Simulation summary

PET-MAD-S 1.6 (machine-learned potential) predicts that Na2NiZnO4 [P2/m] (-1.2% uniaxial strain along [100]) has a cell volume per atom of 10 A^3/atom.
SCAN predicts that CaAgZn2Al [Imm2] (on the lattice of SrAgZn2Al) has a N(E) within ~0.2 eV of EF of 0.478 states/eV per atom.
r2SCAN gives ordered Mg₀.₄Zn₀.₆Se₀.₆S₀.₄ [Cm, #8] a calculated density of 3.989 g/cc, a mean nearest-neighbor separation of 2.410 angstrom, a unit-cell parameter a of 13.28 angstrom, a cell length b of 4.002 angstrom, a unit-cell edge length c of 9.811 angstrom and an angle β between the conventional lattice vectors a and c of 119.3 degrees.
HSE06 predicts that LaPdGe₂Si [I4mm, #107] (+2% biaxial strain in the (100) plane, other dimensions held) has a lowest zone-centre optic mode frequency (negative when imaginary) of 84.53 cm-1.
r2SCAN+rVV10 gives GaP [P63/mmc] (at 2 GPa) a cell volume per atom of 16 A^3/atom. Measurements on GaP (F-43m) at ambient pressure find a volume of 20.24 Å³/atom (diffraction).
HSE06 gives the lanthanum rhodium antimonide La₂Rh₂Sb [Immm, #71] a theoretical band-gap energy of 0.0 eV.
sX-LDA gives ScAlN2 [P4/mmm] (at 4.5 GPa) a theoretical lowest direct band-gap energy E_dir of 1.539 eV.
r2SCAN+D3(BJ) gives Sb₂Se₂Te [R-3m, #166] (-3% uniaxial strain along [11-20], other dimensions held) a theoretical band-gap energy of 0.4 eV.